Calculated properties

LaCuOS (P4/nmm) by r2SCANh → lattice parameter a 3.980 Å, lattice parameter c 8.535 Å; vs measured: a = 3.996, c = 8.517 Å (diffraction)
ZrNiSn half-Heusler by r2SCAN → lattice parameter a 6.114 Å; vs measured: a = 6.113 Å (MgAgAs type, X-ray powder diffraction)